{"compound": "C6H6BrNO", "space_group": "P21", "method": "rVV10", "mean atomic volume [Å3/atom]": 10, "experimental value": "volume 11.13 Å³/atom (293 K, diffraction)"}
{"compound": "titanium platinum nickel silicide (Ti3Pt2NiSi3)", "space_group": "Imm2", "method": "SevenNet-l3i5 (machine-learned potential)", "mean atomic volume [Å3/atom]": 16}
{"compound": "A15 Nb3Si", "space_group": "Pm-3n", "system": "+1.2% biaxial strain parallel to (111)", "method": "LDA", "mean atomic volume [Å3/atom]": 16, "experimental value": "unstrained Nb3Si (Pm-3m): volume 18.79 Å³/atom (diffraction)"}
{"compound": "rubidium sodium silver telluride (RbNaAg2Te2)", "space_group": "P-3m1", "method": "r2SCAN", "mean atomic volume [Å3/atom]": 30}
{"compound": "Zn2Ge2PAs3", "space_group": "P1", "system": "uniaxial strain ε = -2% along [100]", "method": "CHGNet 0.3.0 (machine-learned potential)", "mean atomic volume [Å3/atom]": 23}
{"compound": "potassium palladium fluoride (KPdF6)", "space_group": "R-3m", "system": "uniaxial strain ε = -2.4% along [1-100]", "method": "MACE-MPA-0 (machine-learned potential)", "mean atomic volume [Å3/atom]": 18}
{"compound": "Mg2Zn4Se5Te", "space_group": "Cm", "system": "+2% biaxial strain parallel to (100)", "method": "PBEsol", "mean atomic volume [Å3/atom]": 25}
{"compound": "zirconium titanium tin selenide (ZrTiSn2Se2)", "space_group": "P4mm", "method": "PET-MAD-S 1.6 (machine-learned potential)", "mean atomic volume [Å3/atom]": 21}